Simulation summary

La2NiZnSe6 (R-3) was studied in PET-OMAD-S (machine-learned potential), where its stiffness matrix element C44 equals 15.12 GPa, its Voigt-Reuss-Hill Poisson ratio ν_VRH equals 0.377, its isotropic aggregate VP equals 3.698 km/s, its polycrystalline transverse sound velocity equals 1.646 km/s and its θD from elastic constants equals 198.1 K. Within PET-OMat-S (machine-learned potential), hcp gold is found to have a stiffness matrix element C44 of 14.93 GPa, a Voigt-Reuss-Hill Poisson ratio ν_VRH of 0.453, an isotropic aggregate VP of 2.861 km/s, a polycrystalline transverse sound velocity of 0.840 km/s and a θD from elastic constants of 108.8 K. Experiment gives Au (Fm-3m) a Debye temperature of 165 K (low-temperature value). Experiment gives Au (phase not stated) a Poisson's ratio of 0.42 (form not known), a longitudinal speed of sound of 3.24 km/s (bulk (plate) velocity) and a transverse speed of sound of 1.2 km/s (hard drawn, isotropic). α-MgCl2 (R-3m) was studied in PET-MAD-S 1.6+D3(BJ) (machine-learned potential), where its stiffness matrix element C44 equals 6.13 GPa and its Voigt-Reuss-Hill Poisson ratio ν_VRH equals 0.241. Co2Fe2Pd3 (I4mm) was studied in EAM (force field), where its stiffness matrix element C44 equals 94.62 GPa. wurtzite indium(III) phosphide was studied in GFN1-xTB (tight binding), where its stiffness matrix element C44 equals 20.33 GPa, its Voigt-Reuss-Hill Poisson ratio ν_VRH equals 0.332, its calculated Vickers hardness (empirical relation) equals 3.858 GPa, its isotropic aggregate VP equals 4.737 km/s, its polycrystalline transverse sound velocity equals 2.374 km/s and its θD from elastic constants equals 265.2 K. In the lab, InP (F-43m) shows a Poisson's ratio of 0.292 (isotropic average of measured elastic constants) and a microindentation hardness of 4.1 GPa. In the lab, InP (cubic, F-43m) shows a Debye temperature of 420 K (300 K). In the lab, InP (zincblende, F-43m) shows a longitudinal speed of sound of 5.13 km/s (300 K) and a transverse speed of sound of 3.1 km/s (300 K). Within MACE-MPA-0 (machine-learned potential), LaBiSc2O6 (P-3m1) is found to have a stiffness matrix element C44 of 68.39 GPa, a Voigt-Reuss-Hill Poisson ratio ν_VRH of 0.321, an isotropic aggregate VP of 5.871 km/s, a polycrystalline transverse sound velocity of 3.014 km/s and a θD from elastic constants of 406.9 K. Within CHGNet 0.3.0 (machine-learned potential), hexagonal La2O3 (P-3m1) is found to have a stiffness matrix element C44 of 35.05 GPa, a Voigt-Reuss-Hill Poisson ratio ν_VRH of 0.428, an isotropic aggregate VP of 4.602 km/s, a polycrystalline transverse sound velocity of 1.636 km/s and a θD from elastic constants of 216.5 K. As measured, La2O3 (P-3m1) has a Debye temperature of 433 K. Al10MoW (P312) was studied in EAM (force field), where its stiffness matrix element C44 equals 14.68 GPa. AgLiPtSn (F-43m) was studied in PBEsol, where its stiffness matrix element C44 equals 59.80 GPa and its Voigt-Reuss-Hill Poisson ratio ν_VRH equals 0.419. Within PET-OMat-S (machine-learned potential), Cd4Mg4SeTe7 (P3m1) is found to have a stiffness matrix element C44 of 11.11 GPa. Within rigid-ion Morse (force field), silicon dioxide (R32) is found to have a stiffness matrix element C44 of 44.64 GPa, a Voigt-Reuss-Hill Poisson ratio ν_VRH of 0.338, an isotropic aggregate VP of 6.837 km/s, a polycrystalline transverse sound velocity of 3.379 km/s and a θD from elastic constants of 446.5 K. As measured, SiO2 (P3121) has a transverse speed of sound of 4.09 km/s (295 K, Voigt-Reuss-Hill average of measured elastic constants). As measured, SiO2 (alpha-quartz, P3121) has a Debye temperature of 572 K (single crystal, 298 K, from elastic constants). As measured, SiO2 (amorphous) has a Poisson's ratio of 0.17 (glass). As measured, SiO2 (quartz, P3121) has a longitudinal speed of sound of 6.04 km/s (isotropic polycrystalline average). Within PBE, titanium monosilicide (Fm-3m) is found to have a stiffness matrix element C44 of 0.97 GPa and a Voigt-Reuss-Hill Poisson ratio ν_VRH of 0.408. Within EAM (force field), Co2Cu3Al2 (R3m) is found to have a stiffness matrix element C44 of 25.77 GPa, a Voigt-Reuss-Hill Poisson ratio ν_VRH of 0.340, an isotropic aggregate VP of 4.331 km/s, a polycrystalline transverse sound velocity of 2.134 km/s and a θD from elastic constants of 303.9 K. Within PET-OMat-S+D3(BJ) (machine-learned potential), AlGaIn2P4 (P-4m2) is found to have a stiffness matrix element C44 of 49.04 GPa, a Voigt-Reuss-Hill Poisson ratio ν_VRH of 0.288, a calculated Vickers hardness (empirical relation) of 5.554 GPa, an isotropic aggregate VP of 5.478 km/s, a polycrystalline transverse sound velocity of 2.991 km/s and a θD from elastic constants of 350.6 K. Within PET-OMat-S (machine-learned potential), Ruddlesden-Popper distrontium titanate (I4/mmm) (at 4 GPa) is found to have a stiffness matrix element C44 of 75.10 GPa, a Voigt-Reuss-Hill Poisson ratio ν_VRH of 0.261, an isotropic aggregate VP of 7.109 km/s, a polycrystalline transverse sound velocity of 4.043 km/s and a θD from elastic constants of 561.4 K. AlCu (Pm-3m) (using the NiAl cell parameters) was studied in r2SCAN, where its stiffness matrix element C44 equals 105.8 GPa and its Voigt-Reuss-Hill Poisson ratio ν_VRH equals 0.415. Within PBEsol, CsCd4P3 (R-3m) is found to have a stiffness matrix element C44 of 20.90 GPa, a Voigt-Reuss-Hill Poisson ratio ν_VRH of 0.280, an isotropic aggregate VP of 3.695 km/s, a polycrystalline transverse sound velocity of 2.043 km/s and a θD from elastic constants of 230.9 K. Within SevenNet-0 (machine-learned potential), Sr3MgO4 (P4/mmm) (on the lattice of Ca3MgO4) is found to have a stiffness matrix element C44 of 27.03 GPa, a Voigt-Reuss-Hill Poisson ratio ν_VRH of 0.370, an isotropic aggregate VP of 6.964 km/s, a polycrystalline transverse sound velocity of 3.161 km/s and a θD from elastic constants of 449.2 K. Within SevenNet-0 (machine-learned potential), HfN2W (P-6m2) is found to have a stiffness matrix element C44 of 52.27 GPa, a Voigt-Reuss-Hill Poisson ratio ν_VRH of 0.382, an isotropic aggregate VP of 4.945 km/s, a polycrystalline transverse sound velocity of 2.161 km/s and a θD from elastic constants of 333.5 K. Within Stillinger-Weber (force field), SSeTe2Zn4 (P3m1) is found to have a stiffness matrix element C44 of 27.31 GPa, a Voigt-Reuss-Hill Poisson ratio ν_VRH of 0.324, an isotropic aggregate VP of 5.013 km/s, a polycrystalline transverse sound velocity of 2.555 km/s and a θD from elastic constants of 291.8 K. rock-salt lanthanum monobismuthide was studied in PBE+D4, where its stiffness matrix element C44 equals 16.78 GPa. Within r2SCAN, BrSbSn2 (P-6m2) (using the Sn2SbCl cell parameters) (remark: doubtful: differences from other cells or methods may come from unequal k-meshes, smearings or other settings) is found to have a stiffness matrix element C44 of 26.94 GPa. Within MACE-MPA-0 (machine-learned potential), Co2Fe2Ni (R3m) is found to have a stiffness matrix element C44 of 43.23 GPa, a Voigt-Reuss-Hill Poisson ratio ν_VRH of 0.363, an isotropic aggregate VP of 5.147 km/s, a polycrystalline transverse sound velocity of 2.386 km/s and a θD from elastic constants of 355.0 K. Within GFN1-xTB (tight binding), GeSi14Sn (P-42m) is found to have a stiffness matrix element C44 of 51.37 GPa. Co3Fe5Pd2 (P4/mmm) was studied in PET-OMat-S (machine-learned potential), where its stiffness matrix element C44 equals 95.64 GPa, its Voigt-Reuss-Hill Poisson ratio ν_VRH equals 0.331, its isotropic aggregate VP equals 5.388 km/s, its polycrystalline transverse sound velocity equals 2.710 km/s and its θD from elastic constants equals 390.5 K. HfTaC2 (P4/mmm) was studied in PET-MAD-S 1.6 (machine-learned potential), where its stiffness matrix element C44 equals 118.9 GPa, its Voigt-Reuss-Hill Poisson ratio ν_VRH equals 0.230, its isotropic aggregate VP equals 5.766 km/s, its polycrystalline transverse sound velocity equals 3.414 km/s and its θD from elastic constants equals 495.9 K. HfSSe (P3m1) was studied in PET-OMat-S+D3(BJ) (machine-learned potential), where its stiffness matrix element C44 equals 14.92 GPa. Within GFN1-xTB (tight binding), wurtzite gallium(III) nitride (P63mc) is found to have a stiffness matrix element C44 of 42.47 GPa, a Voigt-Reuss-Hill Poisson ratio ν_VRH of 0.271, a calculated Vickers hardness (empirical relation) of 7.992 GPa, an isotropic aggregate VP of 5.601 km/s, a polycrystalline transverse sound velocity of 3.141 km/s and a θD from elastic constants of 443.1 K. In the lab, GaN (P63mc) shows a C44 of 105 GPa (wurtzite), a Poisson's ratio of 0.23 (biaxial strain, survey of literature data, x-ray lattice strain), a microindentation hardness of 10.2 GPa (wurtzite), a longitudinal speed of sound of 7.8 km/s (from the single-crystal elastic constants), a transverse speed of sound of 4.444 km/s (single crystal, average of measured single-crystal elastic constants) and a Debye temperature of 600 K (298 K). C5N8Si (I-4) was studied in PET-OMat-S (machine-learned potential), where its stiffness matrix element C44 equals 310.8 GPa, its Voigt-Reuss-Hill Poisson ratio ν_VRH equals 0.241, its calculated Vickers hardness (empirical relation) equals 32.59 GPa, its isotropic aggregate VP equals 13.14 km/s, its polycrystalline transverse sound velocity equals 7.670 km/s and its θD from elastic constants equals 1359 K. AlBiO6Sc2 (R3) was studied in MACE-MPA-0 (machine-learned potential), where its stiffness matrix element C44 equals 70.56 GPa, its Voigt-Reuss-Hill Poisson ratio ν_VRH equals 0.285, its isotropic aggregate VP equals 6.389 km/s, its polycrystalline transverse sound velocity equals 3.502 km/s and its θD from elastic constants equals 508.9 K. ZrSn3S8 (R-3m) was studied in PET-OMAD-S+D3(BJ) (machine-learned potential), where its stiffness matrix element C44 equals 24.11 GPa, its Voigt-Reuss-Hill Poisson ratio ν_VRH equals 0.242, its isotropic aggregate VP equals 4.279 km/s, its polycrystalline transverse sound velocity equals 2.497 km/s and its θD from elastic constants equals 295.6 K. NbO6Sr2Zr (P4/mmm) was studied in MACE-MPA-0 (machine-learned potential), where its stiffness matrix element C44 equals 58.75 GPa.